According to HSE06, half-Heusler ZrCoSb (F-43m) has a formation energy per atom of -0.7 eV/atom.

Experiment gives Nb2AlC (P63/mmc) a = 3.1, c = 13.8 Å (MAX phase). At the RPBE level, Nb2AlC MAX phase (P63/mmc) shows an a-axis lattice constant of 3.133 angstrom and a c-axis length of 14.018 angstrom.

At the r²SCANh level, jeppeite (potassium hexatitanate) shows an a-axis lattice constant of 15.593 angstrom, a b-axis length of 3.776 angstrom, a c-axis length of 9.109 angstrom and an angle between the a and c axes of 99.84 °.

At the r2SCAN level, diyttrium carbide electride (R-3m) shows a magnetization M of 0.1 μ_B/atom.

When NbC (Fm-3m) is measured, the shear modulus is 167 GPa (average shear modulus), the Young's modulus is 580 GPa, the Poisson's ratio is 0.22 (cubic, 293 K), the C11 is 620 GPa (rock salt, single crystal) and the C12 is 200 GPa (rock salt, single crystal). At the vdW-DF2 level, rock salt niobium carbide (Fm-3m) shows an isotropic shear modulus of 176 GPa, an aggregate Young's modulus of 431 GPa, a Poisson coefficient ν in the isotropic approximation of 0.223, a c11 of 548 GPa, a c12 of 115 GPa and a c13 of 115 GPa.

At the revPBE+D3 level, O'3-sodium nickel oxide (remark: in its own antiferromagnetic order) shows a magnetization M of 0.0 μ_B/atom.

Measurements on TaCl5 (C2/m) find a formation enthalpy of -859 kJ/mol (monoclinic, 298 K). At the HSE06, corrected for spin-orbit coupling level, monoclinic tantalum pentachloride (C2/m) shows a formation energy per atom of -1.5 eV/atom.

Experimentally, PtPb (P63/mmc) has a = 4.26 Å (NiAs type). At the PBEsol level, hexagonal PtPb (P63/mmc) shows an a-axis lattice constant of 4.298 angstrom and a c-axis length of 5.475 angstrom.

In the lab, BaZnOS (Cmcm) shows a = 3.962, b = 12.854, c = 6.117 Å (240 K, diffraction, on the paper's own axes). At the revTPSS level, orthorhombic barium zinc oxysulfide (Cmcm) shows an a-axis lattice constant of 3.958 angstrom, a b-axis length of 12.833 angstrom and a c-axis length of 6.103 angstrom.

Experimentally, MnFe2O4 (Fd-3m) has a bulk modulus of 185 GPa (spinel). According to r²SCAN0, spinel manganese ferrite (Fd-3m) has a bulk modulus B_0 of 188 GPa.

Experiment gives CdSb (Pbca) a formation enthalpy of -14.39 kJ/mol, or -0.07457 eV/atom. At the PBEsol level, orthorhombic cadmium antimonide (Pbca) shows a formation energy per atom of 0.0 eV/atom.

Experimentally, Pd3Pb (Pm-3m) has a formation enthalpy of -118.4 kJ/mol (high-temperature direct synthesis calorimetry). At the revPBE+D3 level, Pd3Pb (Pm-3m) shows a formation energy per atom of -0.3 eV/atom.

According to rev-vdW-DF2, tetragonal Cr5Si3 (I4/mcm) has a magnetization M of 0.0 μ_B/atom.

In experiments on LiBO2 (P21/c), the formation enthalpy is -1032.2 kJ/mol (298.15 K). At the rev-vdW-DF2 level, LiBO2 (P21/c) shows a formation energy per atom of -2.5 eV/atom.

In experiments on CaZrO3 (Pnma), the Young's modulus is 180 GPa (ceramic). According to revTPSS, orthorhombic perovskite calcium zirconate has an isotropic shear modulus of 88.8 GPa, an aggregate Young's modulus of 224 GPa, a Poisson coefficient ν in the isotropic approximation of 0.260, a c11 of 296 GPa, a c12 of 86.3 GPa and a c13 of 113 GPa.

When Co2MnSi (Fm-3m) is measured, the ordered moment is 0.75 μB (Heusler, for Co) and the ordered moment is 3.57 μB (Heusler, for Mn). At the vdW-DF2 level, Heusler Co2MnSi (Fm-3m) shows a Co spin moment of 1.07 Bohr magnetons and a Mn spin moment of 2.93 Bohr magnetons.

At the rev-vdW-DF2 level, monoclinic LuCd4O(BO3)3 (Cm) shows an a-axis lattice constant of 7.946 angstrom, a b-axis length of 15.785 angstrom, a c-axis length of 3.454 angstrom and an angle between the a and c axes of 99.52 °.

According to r²SCAN+rVV10, 1T-platinum disulfide (remark: the highest polar mode's) has a TO phonon wavenumber at the Brillouin zone centre of 328 cm^-1.

Experiment gives PbO (P4/nmm) a refractive index of 2.61 (litharge) and a size of the birefringence of 0.13 (litharge, at 671 nm, ordinary minus extraordinary index, Li light). According to r2SCAN, tetragonal lead(II) oxide (P4/nmm) (remark: of the electrons alone, at long wavelengths) has a RI of 2.36 and a double refraction of 0.0818.

According to PBE, trigonal rubidium hexafluorozirconate (P-3m1) (remark: the highest polar mode's) has a TO phonon wavenumber at the Brillouin zone centre of 474 cm^-1.

When MgGa2S4 (C2/c) is measured, the volume is 20.81 Å³/atom (diffraction). According to PBE+D3, MgGa2S4 (C2/c) has a cell volume per atom of 21 Å³/atom.

At the optB88-vdW level, tetragonal lithium gadolinium fluoride (I41/a) shows a c33 of 154 GPa, a c44 of 36.5 GPa and a c66 of 24.4 GPa.

Experiment gives EuO (Fm-3m) an ordered moment of 6.9 μB (rock salt, for Eu). At the PBE+D3 level, cubic europium monoxide (Fm-3m) shows a Eu spin moment of 6.56 Bohr magnetons.

At the PBE+D3 level, cubanite (CuFe2S3) (Pnma) (remark: D3 may have made this false) shows a formation energy per atom of -0.5 eV/atom.